Calculated properties

When YCa₅Li₁₅F₂₈ (P4mm) is calculated with r2SCAN, the volume is 10.1 Å³ per atom.
When Sn₅InScTh (P4/mmm) (without spin polarization) is calculated with r2SCAN+rVV10, the volume is 25.0 Å³ per atom.
We ran r2SCAN on NaLuF4 (Cmc21) and found that its volume is 16.7 Å³ per atom.
When Sn₂Pd (Fm3̄m) is calculated with PBE, the volume is 23.4 Å³ per atom. In the lab, Sn2Pd (I41/acd) shows a volume of 21.37 Å³/atom (diffraction).
We ran r2SCAN+D4 on MoO₃ (P2₁) and found that its volume is 13.7 Å³ per atom. When MoO3 (Pnma) is measured, the volume is 12.68 Å³/atom (diffraction).
When L10 GaTi (P4/mmm) is calculated with r2SCAN+rVV10, the volume is 15.3 Å³ per atom.
We ran r2SCAN+D4 on LiTe₂Cl₃ (C2/m) and found that its volume is 29.2 Å³ per atom.
When MoZrSi (P6̄2m) is calculated with r2SCAN, the volume is 16.8 Å³ per atom.
When SrSb₂SeF (I4/mmm) is calculated with r2SCAN+rVV10, the volume is 25.0 Å³ per atom.
When Ag₃RbCs₂Sb₂ (R3̄m) is calculated with r2SCAN, the volume is 37.0 Å³ per atom.
We ran r2SCAN+rVV10 on TlCl (Cmmm) and found that its volume is 30.2 Å³ per atom. In the lab, TlCl (Pm-3m) shows a volume of 29.68 Å³/atom (diffraction).
We ran r2SCAN+rVV10 on cubic K₂TeCl₆ (Fm3̄m) and found that its volume is 28.1 Å³ per atom. Experiment gives it a volume of 28.96 Å³/atom (diffraction).
When HgLi₂ (P6/mmm) is calculated with r2SCAN, the volume is 17.1 Å³ per atom.
When NbRbS₃ (Cmc2₁) is calculated with r2SCAN+rVV10, the volume is 26.7 Å³ per atom.
When SrNa₂O₂ (P3̄m1) is calculated with r2SCAN+rVV10, the volume is 14.9 Å³ per atom.
We ran r2SCAN on SrS₂C₂N₂ (C2/c) and found that its volume is 19.2 Å³ per atom. In experiments on it, the volume is 19.12 Å³/atom (diffraction).
We ran r2SCAN on Al₆AuDy₂Si₄ (R3̄m) and found that its volume is 19.5 Å³ per atom. Experimentally, it has a volume of 19.61 Å³/atom (293 K, diffraction).
When AlRb₂BO₄ (F4̄3m) is calculated with r2SCAN, the volume is 13.0 Å³ per atom.
When Sn₂BO₃Cl (P321) is calculated with r2SCAN+rVV10, the volume is 17.7 Å³ per atom.
We ran r2SCAN+U on FeNiCa₂O₆ (R3̄) and found that its volume is 10.4 Å³ per atom.
We ran r2SCAN on LaNbO4 (P21) and found that its volume is 13.7 Å³ per atom. Measurements on LaNbO4 (C2/c) find a volume of 13.85 Å³/atom (diffraction).
We ran r2SCAN+rVV10 on ZnMgSi₂O₆ (R3̄) and found that its volume is 14.3 Å³ per atom.
When Sr3O(O2)2 (C2/m) is calculated with r2SCAN, the volume is 15.1 Å³ per atom.
When LaCBr (C2/m) is calculated with PBEsol, the volume is 25.4 Å³ per atom.
When NaYTe2 (R-3m) is calculated with r2SCAN+rVV10, the volume is 31.1 Å³ per atom.
When BiPd₂Li₂ (R3̄m) is calculated with r2SCAN, the volume is 16.8 Å³ per atom.
When Pt₄SiH₂ (P4/mmm) is calculated with PBEsol, the volume is 13.4 Å³ per atom.
When Ti₅Mg₃C₂O₄ (R3m) is calculated with r2SCAN, the volume is 10.9 Å³ per atom.
We ran r2SCAN on Al₃BeZrSc (R3̄m) and found that its volume is 16.7 Å³ per atom.
We ran r2SCAN on CsAsF6 (R-3) and found that its volume is 17.0 Å³ per atom.
We ran r2SCAN on Ti3Ru2CuSb3 (Imm2) and found that its volume is 18.8 Å³ per atom.
We ran r2SCAN on SnLi₂TeO₆ (Pnn2) and found that its volume is 10.9 Å³ per atom. As measured, it has a volume of 10.89 Å³/atom (diffraction).